Task: estimate the PBEsol result for In₄Cu₂Ni in #166 (+1% isotropic strain within the (0001) plane).
Answer: cell volume per atom 19.0 A^3/atom

Q: What does PBEsol give for VRh3 in P63/mmc?
A: The cell volume per atom is 13.2 A^3/atom.
In experiments on VRh3 (Pm-3m), the volume is 13.55 Å³/atom (diffraction).